formula	symmetry	system	experimental value	theory	remark	result
palmierite-type V2Sr3O8	-	Al_V center, x_Al = 25%	-	r2SCAN+D3(BJ)-ATM	doubtful: the cell's symmetry or starting geometry may have kept it from a lower structure	maximum site-projected spin moment 0.458 Bohr magnetons
Pd3S2(0001) surface	R32	10.3 Å thick	-	TASK	-	DOS near E_F (about ±0.2 eV) 0.489 states/eV per atom
HfNiGa	P-62m	Zn substituting for Ga, 1 in 9	-	r2SCAN+SOC	-	DOS near E_F (about ±0.4 eV) 0.386 states/eV per atom
W2VSi6(001) surface	C222	6.4 Å thick	-	HISS	-	DOS near E_F (about ±0.2 eV) 0.286 states/eV per atom
Ni2HfSi	Pmma	(001) surface, 18.1 Å film	-	vdW-DF-cx	-	electron work function 3.6 eV
CrNaF6	R-3	vanadium atom occupying a chromium lattice site, on 1 of 4 sublattice sites	-	r2SCAN meta-GGA	-	DOS near E_F (about ±0.4 eV) 0.209 states/eV per atom; spin polarization around the Fermi energy 99.91 %; total spin moment per cell 3 Bohr magnetons; maximum site-projected spin moment 1.016 Bohr magnetons
Pt3Hf2Se5Te5	Cm	Cl_Se center (site 1 of 5), on 1 of 10 sublattice sites	-	HSE06+D3(BJ)	doubtful: it includes the strain energy of another functional's geometry	ΔE_sub 0.3 eV
SnSb3Te6	-	sheet	-	r2SCAN meta-GGA	doubtful	DOS near E_F (about ±0.4 eV) 0.340 states/eV per atom
NiLa2GeO6	C2/m	Si_Ge center, on 1 of 4 sublattice sites	-	HSE06 hybrid DFT	not the ground state	calculated widest band gap in the vicinity of the Fermi level 4.338 eV; calculated HOMO-LUMO gap 4.338 eV; total spin moment per cell 8 Bohr magnetons; maximum site-projected spin moment 1.740 Bohr magnetons
L10 NiPt	P4/mmm	-	Ni0.5Pt0.5 (alloy, Fm-3m): ordered moment = 0.28 μB (for Ni, magnetic diffuse neutron scattering)	DFT-LDA	-	DOS near E_F (about ±0.4 eV) 1.611 states/eV per atom; spin polarization around the Fermi energy -27.27 %; maximum site-projected spin moment 0.620 Bohr magnetons
TiZr2O6	P4_2/mnm	-	-	DFT (PBEsol)	-	E_f -3.3 eV atom⁻¹
CsNaHgF6	P312	(11-20) surface, 8.9 Å film	-	DFT (PBEsol)	-	mean NN distance 2.118 Å; z_max − z_min of the slab's atomic positions 8.116 Å; shortest interatomic distance 1.947 Å
GaNi4La2Si3	P-4m2	Ga_Ni^{0} center (site 2 of 3), 30-atom supercell	-	r2SCAN+rVV10	-	DOS near E_F (about ±0.4 eV) 0.582 states/eV per atom
MnNa2TeO6	R3	vanadium atom occupying a manganese lattice site, on 1 of 4 sublattice sites	-	HSE06 hybrid DFT	-	calculated HOMO-LUMO gap 3.073 eV; total spin moment per cell 10 Bohr magnetons; maximum site-projected spin moment 2.771 Bohr magnetons
PuNTe	P4/nmm	V_N^{0} center, 24-atom supercell	-	rVV10	-	mean radial shift ⟨Δr⟩ of the defect's first neighbours (negative if inward) 0.137 Å; maximum host-atom displacement Δr_max 0.140 Å
Zn3Cd5Se6Te2	R3m	Cd_Te^{0} center (next to 4 Cd), 48-atom supercell	-	HSE06 hybrid DFT	-	calculated widest band gap in the vicinity of the Fermi level 0.509 eV; calculated HOMO-LUMO gap 0.509 eV
Mo3Ta	P4/mmm	V_Mo^{0} center (site 3 of 4), 32-atom supercell, Mo-rich conditions	-	optB88-vdW	doubtful: it includes the strain energy of another functional's geometry	E_form 3.7 eV
Sb2SeTe2	P-1	I substituting for Se (6-fold site), 1 in 6	-	rVV10	-	ΔE_sub 0.1 eV
CuRu6Ta5	Immm	H_i^{0} center, 24-atom cell, chemical potentials of the pure elements	-	SOGGA	doubtful: it includes the strain energy of another functional's geometry	E_form 0.2 eV
Al3Zn2NiY3(10-10) surface	P-62m	12.0 Å thick	-	optB86b-vdW	-	electron work function 3.2 eV
Al2Ni2RhIrTi2	P-4m2	V_Al^{0} center, 32-atom cell, chemical potentials of the pure elements	-	r2SCAN+rVV10	-	E_form 3.1 eV
Cu4Sr4SbAs3	I4mm	-	-	r2SCAN meta-GGA	-	atomic volume 23 Å^3/atom
HgCd2S2Te(100) surface	I-4m2	4.3 Å thick	-	DFT (PBEsol)	-	E_vac − E_CBM 4.1 eV
MgS	P6_3mc	-	-	r2SCAN meta-GGA	-	lattice constant a 4.004 Å; unit cell dimension c 19.51 Å